First-principles data

Crystal  Space group  System  Method  Remark  Result  measured
WTi3Si4  Pm  -1% uniaxial strain along [100]  PET-OMat-S (machine-learned potential)  -  E_strain 1.315 meV atom⁻¹; σ_uniaxial (tensile > 0) -2.945 GPa  -
HfVSe4 (hafnium vanadium selenide)  -  2D form, biaxial strain ε_∥ = +4%  MACE-MPA-0 (machine-learned potential)  -  E_strain 21.28 meV atom⁻¹; average in-plane stress (tensile positive) 2.065 N/m  -
sinoite (Si2N2O)  -  uniaxial [010] strain of +2%  SevenNet-0 (machine-learned potential)  -  volume per atom 12.3 Å³/atom  unstrained Si2N2O (Cmc21): volume 11.82 Å³/atom (diffraction)
CdF2 (cadmium fluoride)  P42/mnm, No. 136  -  DFT (PBE)  -  volume per atom 16.0 Å³/atom  CdF2 (Fm-3m): volume 13.03 Å³/atom (diffraction)
Pb2CaCl6 (lead calcium chloride)  I4/mmm, No. 139  -  PET-OMAD-S (machine-learned potential)  -  volume per atom 28.1 Å³/atom  -
CO2  P6222, No. 180  -  HSE06@PBE  -  calculated minimum direct band gap 8.633 eV  -
CrWN2 (chromium tungsten nitride)  P-6m2, No. 187  -  revPBE  doubtful: it includes the strain energy of another functional's geometry  configurational energy (P-62m ordering taken as zero) 64.26 meV atom⁻¹  -
SrHfO3 (strontium hafnium oxide)  Imma, No. 74  -  DFT (PBEsol)  -  cell length a 5.756 angstrom; b lattice parameter 8.087 angstrom; cell length c 5.777 angstrom; crystallographic density D_x 7.758 g/cm3; mean nearest-neighbor separation 2.153 angstrom; minimum first-shell distance around Sr 2.497 angstrom  SrHfO3 (perovskite): density 7.74 g/cm³ (from unit-cell volume)
S  P3121, No. 152  +2.25% (0001) biaxial strain, out-of-plane dimension fixed  GW (G₀W₀@PBEsol)  -  calculated minimum direct band gap 3.469 eV  -
Ag2ClI  P4mm, No. 99  -  PBE+D3(BJ)  -  electron band mass 0.21 m0  -
Cr3MoAs4 (chromium molybdenum arsenide)  P2/m, No. 10  -  DFT (PBEsol)  -  crystallographic density D_x 7.316 g/cm3; mean nearest-neighbor separation 2.473 angstrom; cell length a 5.692 angstrom; b lattice parameter 3.556 angstrom; cell length c 6.187 angstrom; lattice angle β of the conventional cell 90.02 degrees  -
Pt3Cd3SnSb  Pmm2  -  r2SCAN meta-GGA  -  electronic density of states near the Fermi level (within about 0.2 eV) 0.289 states/eV per atom  -